compound; symmetry; case; functional; average volume per atom [A^3/atom]; measured
NiTi2; I4/mmm, no. 139; -; r²SCAN; 14.4; NiTi2 (Fd-3m): volume = 14.94 Å³/atom (diffraction)
ZrTiTe4; C2/m; -; rev-vdW-DF2; 28.2; -
Ba2H2O2BrCl; P3m1; 2 + 2 superlattice; PBEsol+D3(BJ); 21.3; -
BCSi2Zr6; Amm2, no. 38; 2 + 2 superlattice; r²SCAN; 17.7; -